Simulation summary

When HfO2: the (−111) surface of monoclinic HfO2 with 1 N and 3 H added, and 2 O removed, structure 984987 is calculated with our DFT code (PBEsol), the relative energy (starting structure = 0) is -2.20 eV.

When GaAl3P2Se2 (space group R3m) is calculated with optB86b-vdW, the mass density is 3.37 g/cm3 and the energy above the convex hull of competing phases is 35 meV per atom.

When lithium sulphate (space group Fddd) is calculated with r²SCAN, the mass density is 2.60 g/cm3 and the cohesive energy Ec is 4.50 eV atom⁻¹. In experiments on Li2SO4 (monoclinic, P21/c), the density is 2221 kg/m³, or 2.221 g/cm³ (298 K).

We ran Quantum ESPRESSO (PBE, equivalent core) on a +1.5% strained surface of H3CO–Si(O)(O)–CH2–Si–Cl dimers and found that its oxygen 1s binding-energy shift ΔEB is 0.57 eV and its left-atom Si 2p core level shift is 3.33 eV.

When Na3BaLaO4 (space group P2_1/m) is calculated with r²SCAN, the mean atomic volume is 17.2 Å³/atom.

When KPb3F7 (space group R3m) is calculated with r²SCAN, the total magnetic moment per atom is 0.00 μ_B/atom.

We ran r²SCAN on SiC: 4H-SiC with 1 B, 2 C and 1 N added, and 1 Si removed, in charge state +1, structure 82ad40 and found that its relative energy (starting structure = 0) is -3.73 eV.

We ran r2SCAN+rVV10 on Na2Ti8Os5Rh4 (space group I4/mmm) and found that its total magnetic moment per atom is 0.00 μ_B/atom.

When InAs on GaInAs2 at +0.25% strain, cation first is calculated with GGA-PBEsol, the absolute strain in the barrier layer is 3.27 %.

We ran r²SCAN on rutile stannic oxide and found that its modulus of elasticity in shear is 98 GPa and its elastic modulus is 255 GPa. In the lab, SnO2 (P42/mnm) shows a shear modulus of 98 GPa (polycrystal, 293 K) and a Young's modulus of 263 GPa (298 K).

When CsLiPt3Ga2 (space group P-4m2) is calculated with GGA-PBE, the formation energy per atom is -0.48 eV atom⁻¹.

When Si: the Si(001) surface with 2 Ge, 1 Si and 2 H added, structure a2da1b is calculated with our DFT code (PBEsol), the relative energy (starting structure = 0) is 0.57 eV.

When Gd3O4I (space group I-4m2) is calculated with BEEF-vdW, with faces that a learned potential relaxed and DFT didn't, the E_form of a 5 nm particle from MLFF-relaxed slabs not re-relaxed in DFT is -3.011 eV atom⁻¹.

When GaN: GaN with 1 C, 1 O and 1 H added, and 2 Ga and 1 N removed, structure f53adb is calculated with our DFT code (PBEsol), the relative energy (starting structure = 0) is -14.42 eV.

We ran GGA-PBE on Y2Hf4W9Re3 (space group C2/m) and found that its formation energy per atom is -0.15 eV atom⁻¹.

We ran r²SCAN on Y2Ru2I (space group P-6m2) (remark: the magnetic order is undecided) and found that its total magnetic moment per atom is 0.22 μ_B/atom.

We ran VASP (RPBE) on Pd3Au/Pd(111) at −2% strain, 20 °C and found that its d-band center is -1.61 eV, its min. ΔEex with the 2nd layer is 0.42 eV, its E_ads,CO is -1.49 eV and its θ(CO) is 0.50 ML.

When SrBe3O4 (space group P-62c) is calculated with r2SCAN+rVV10, the mass density is 3.67 g/cm3, the energy above the convex hull of competing phases is -4 meV per atom and the cohesive energy Ec is 6.16 eV atom⁻¹.

When SrRh4Ge4 (space group I4/m) (treated as non-magnetic) is calculated with r²SCAN, the mass density is 7.89 g/cm3, the cohesive energy Ec is 4.90 eV atom⁻¹ and the Fermi-level density of states is 0.317 per eV per atom.

When N replacing O in K2Pb2O3 (space group I2_13) is calculated with r2SCAN, against HSE06's band edges, the defect acceptor level above the valence band edge is 0.91 eV and the deepest defect level measured from the nearest band edge is 0.91 eV.

When the (001) surface of Sc2RhGa (space group P4/mmm) is calculated with RPBE, the RPBE adsorption energy of N is -2.42 eV.

When full-Heusler Co2TiGe is calculated with r²SCAN, the mean atomic volume is 12.2 Å³/atom.

We ran r²SCAN on Th27As2O51 (space group I-4m2) and found that its total magnetic moment per atom is 0.00 μ_B/atom.

When tantalum-doped WS2 with a dopant concentration of 10^19.8 cm⁻³, grown at 650 °C and anion share 0.3 is calculated with our DFT code (r2SCAN), the log10 hole carrier concentration (cm-3) is 19.80 and the supersaturation (μ − μ_sat) is -0.313 eV.

We ran r2SCAN+U on Sr2CoMnO6 (space group P4/mmm) and found that its formation energy per atom is -2.19 eV atom⁻¹.

When K3TaS4 (space group Pnma) is calculated with r2SCAN+rVV10, the mean atomic volume is 28.6 Å³/atom. Experiment gives K3TaS4 (Pnma) a volume of 29.71 Å³/atom (293 K, diffraction).

We ran r²SCAN on LaPdGe2 (space group Cmcm) and found that its mass density is 7.66 g/cm3, its energy above the convex hull of competing phases is -5 meV per atom, its cohesive energy Ec is 4.83 eV atom⁻¹ and its Fermi-level density of states is 0.33 per eV per atom.

When Ca2TeS (space group R-3m) is calculated with r²SCAN, the calculated band gap is 1.76 eV.

We ran HSE on NaTaTe2 (space group Cm) and found that its calculated band gap is 0.89 eV.

We ran r2SCAN, against HSE06's band edges on Te on I's site in PbInI3 (space group Cmcm) and found that its donor energy level below the bottom of the conduction band is 1.62 eV, its defect acceptor level above the valence band edge is 0.91 eV and its deepest defect level measured from the nearest band edge is 0.91 eV.

When Cd3O2Cl2 (space group P2_1/c) is calculated with HSE, the calculated minimum direct band gap is 2.82 eV.

When ZrO2: monoclinic ZrO2 with 1 C added and 3 O removed, in charge state −1, structure 9a123b is calculated with our DFT code (PBEsol), the relative energy (starting structure = 0) is -0.74 eV.